DFT (PBEsol) predicts that a (010) slab of K2RbSb3Sn (Cm) (8.6 Å thick layer) has an E_vac − E_VBM of 3.36 eV.
DFT (PBEsol) gives the (001) surface of orthorhombic TlO4Cl (Pnma) (7.5 Å film) an E_vac − E_VBM of 7.41 eV.
TASK predicts that a 2D slab of Bi3S2SbTe4 (Pm) (1L) (remark: doubtful) has an E_vac − E_VBM of 5.20 eV.
r2SCAN meta-GGA predicts that the (010) surface of lithium azide (LiN3) (C2/m) (6.6 Å film) has an E_vac − E_VBM of 6.16 eV.
HSE06 hybrid DFT gives a (001) film of HfSnO4 (about 10 Å thick (on the ordered crystal's own axes)) an E_vac − E_VBM of 7.85 eV.
LAK gives a (001) slab of BaO3Sn2 (Imma) (5.1 Å thick layer) an E_vac − E_VBM of 4.40 eV.
r2SCAN meta-GGA predicts that a (110) film of Pb3S2I2 (about 12 Å thick (on the ordered crystal's own axes), with Sn for the outermost Pb) has an E_vac − E_VBM of 5.79 eV.
v2-sregTM gives a (110) slab of CdTe (Pnma) (7.9 Å thick layer) an E_vac − E_VBM of 5.35 eV. Experimentally, CdTe (F-43m) has an ionisation energy of 5.8 eV ((110) face).
DFT (PBEsol) gives antimony substituting for selenium in a sheet of ordered GaSe0.5S0.5 (1/8 substitution) an E_vac − E_VBM of 5.66 eV.
r2SCAN meta-GGA predicts that a (100) slab of GeSc2Te4 (I-4m2) (5.9 Å thick layer) has an E_vac − E_VBM of 5.08 eV.
TASK gives a (100) slab of Li2RaSe4Sn (I-42m) (7.1 Å thick layer) an E_vac − E_VBM of 6.24 eV.
v2-sregTM gives a (001) slab of NbO4Rh (P2/c) (12.8 Å thick layer) an E_vac − E_VBM of 5.88 eV.
GAM gives a 2D slab of CdI2 an E_vac − E_VBM of 6.29 eV.
DFT-LDA gives the (010) surface of CaHOF (Pmn21) (11.1 Å film) an E_vac − E_VBM of 6.83 eV.
r2SCAN meta-GGA gives a (110) slab of Ag3RbTe2 (C2/m) (13.0 Å thick layer) an E_vac − E_VBM of 4.20 eV.
DFT (PBEsol) gives a (010) slab of MgPb3S3Se (Cm) (8.2 Å thick layer) an E_vac − E_VBM of 4.74 eV.
HSE06 hybrid DFT gives the (11-20) surface of NaLi2LaP2 (P-3m1) (10.7 Å film) an E_vac − E_VBM of 4.10 eV.
r2SCAN meta-GGA gives a (010) slab of anticotunnite Li2O (6.2 Å thick layer) an E_vac − E_VBM of 3.96 eV.
HSE06 hybrid DFT predicts that a (010) slab of AgHfInS3 (Cmcm) (22.5 Å thick layer) has an E_vac − E_VBM of 5.02 eV.
DFT-LDA predicts that a (11-20) slab of ordered Cd0.8Zn0.2Se (R3m) (6.3 Å thick layer) has an E_vac − E_VBM of 5.77 eV.
r2SCAN+D3(BJ) predicts that a sheet of Mo2SeS3 (Pm) (1 layer) (remark: doubtful) has an E_vac − E_VBM of 6.17 eV.
HSE06 hybrid DFT gives the (010) surface of Cs4PtO4 (C2/m) (13.2 Å film) an E_vac − E_VBM of 4.06 eV.
PBEsol+U gives a (001) slab of BiCuO3 (P21/c) (4.2 Å thick layer) an E_vac − E_VBM of 5.44 eV.
mBEEF gives a (10-10) slab of AuClRb2 (R-3m) (6.8 Å thick layer) an E_vac − E_VBM of 4.47 eV.
r2SCAN+D3(BJ)+SOC gives a 2D slab of HfS6SnZr (R3) (1L) an E_vac − E_VBM of 6.90 eV.
HSEsol predicts that the (010) surface of TeSe (P212121) (6.6 Å film) (remark: doubtful: this k-mesh is coarse for a metal) has an E_vac − E_VBM of 5.03 eV.
HSE06 hybrid DFT gives a (010) slab of ordered AgTe0.5SSe0.5 (Cmc21) (8.4 Å thick layer) an E_vac − E_VBM of 5.99 eV.
HSE12s predicts that tellurium substituting for sulfur (site 2 of 3) in a sheet of HfPt2S3Se3 (1/9 substitution) has an E_vac − E_VBM of 6.02 eV.
r2SCAN meta-GGA predicts that a (100) slab of ordered Cd0.2Hg0.4Zn0.4Te (I-4m2) (6.7 Å thick layer) has an E_vac − E_VBM of 5.18 eV.
HSE06 hybrid DFT gives a (100) slab of Hg2S4Si (I-42m) (8.7 Å thick layer) an E_vac − E_VBM of 6.92 eV.
HSEsol+SOC predicts that a (001) slab of HfO2 (Pbcn) (10.4 Å thick layer) has an E_vac − E_VBM of 7.64 eV.
DFT (PBEsol) gives a (010) slab of C2CoLa (Cc) (10.8 Å thick layer) an E_vac − E_VBM of 3.02 eV.